- Ag1 Bi1 I6 Rb2 (Fm-3m): HSE06 calculated lowest direct bandgap 2.41 eV, mass per unit volume 4.66 g/cm3, formation energy ΔE_cp relative to the most competing phases 39 meV per atom
- Zn2GaSbN4 (I-4): HSE06 calculated lowest direct bandgap 1.85 eV
- Ac1 Se2 Tl1 (Fm-3m): HSE06 calculated lowest direct bandgap 2.23 eV
- Mn3 Na1 O6 (P1): r2SCAN calculated lowest direct bandgap 1.01 eV
- Cr1 F6 Gd1 (Fm-3m): r²SCAN+U calculated lowest direct bandgap 4.05 eV
- B1 Br1 Eu2 S3 (Ama2): r2SCAN calculated lowest direct bandgap 0.46 eV
- 1T-VCl2 (P-3m1): HSE06 calculated lowest direct bandgap 4.33 eV
- Ra2YInO5 (P21/m): HSE06 calculated lowest direct bandgap 3.48 eV
- Hf3TaO4N3 (R3m): HSE06 calculated lowest direct bandgap 4.49 eV, mass per unit volume 8.22 g/cm3, formation energy ΔE_cp relative to the most competing phases 276 meV per atom
- Na2 S2 Zn1 (Ibam): HSE06 calculated lowest direct bandgap 3.49 eV, mass per unit volume 2.74 g/cm3
- Br3 Lu1 Y1 (C2/m): HSE06 calculated lowest direct bandgap 1.35 eV
- Al4 Ba1 S7 (Fmm2): r²SCANh calculated lowest direct bandgap 3.67 eV, mass per unit volume 2.87 g/cm3, formation energy ΔE_cp relative to the most competing phases 19 meV per atom
- Ba1 Co1 Mn1 O1 S2 (P21/m): HSE06 calculated lowest direct bandgap 3.39 eV
- TlGaCl4 (I41/a): HSE06 calculated lowest direct bandgap 5.11 eV
- brannerite-type magnesium metavanadate (C2/m): HSE06 calculated lowest direct bandgap 4.07 eV
- LiBF4 (Pmn21): r²SCAN0 calculated lowest direct bandgap 13.06 eV, mass per unit volume 2.71 g/cm3, formation energy ΔE_cp relative to the most competing phases 11 meV per atom [lab value: LiBF4 (orthorhombic): density = 1.967 g/cm³]
- Mn5 O32 Re6 Sr6 (R-3): r²SCAN+U calculated lowest direct bandgap 0.53 eV
- B2 Cu1 P1 S2 (I-4m2): PBE calculated lowest direct bandgap 0.32 eV
- Cd1 Mg1 Mn1 Te3 (P3m1): r2SCAN calculated lowest direct bandgap 2.04 eV
- Cu1 K1 Se3 Zr1 (Cmcm): PBE calculated lowest direct bandgap 0.26 eV [lab value: band gap = 0.9 eV (powder, diffuse reflectance)]
- Cs2LiSbS4 (Fddd): PBE calculated lowest direct bandgap 2.08 eV
- Cu1 H6 La1 Sr1 (Cm): r²SCANh calculated lowest direct bandgap 0.90 eV
- Tl2Mg3Te4 (P42/nnm): HSE06 calculated lowest direct bandgap 2.04 eV
- As2 Au3 Rb3 (R-3m): HSE06 calculated lowest direct bandgap 1.84 eV
- LiAlTe2 (lithium aluminum telluride) (P-4m2): r²SCAN+rVV10 calculated lowest direct bandgap 2.05 eV
- Na3SbS4 (R3c): r2SCAN calculated lowest direct bandgap 2.39 eV
- Na1 O6 U1 V1 (P3): r2SCAN calculated lowest direct bandgap 2.11 eV
- Al1 Cd1 Ga1 S4 (I-4): HSEsol calculated lowest direct bandgap 3.55 eV, mass per unit volume 3.62 g/cm3, formation energy ΔE_cp relative to the most competing phases 11 meV per atom
- Au1 Lu1 Se2 (Pnma): HSE06 calculated lowest direct bandgap 2.42 eV
- CuCd2InS4 (I-42m): HSE06 calculated lowest direct bandgap 1.50 eV
- Ge1 Li1 O5 Ta1 (C2/c): HSE06 calculated lowest direct bandgap 5.50 eV
- Na2FeSe2 (Ibam): r²SCAN+rVV10 calculated lowest direct bandgap 1.33 eV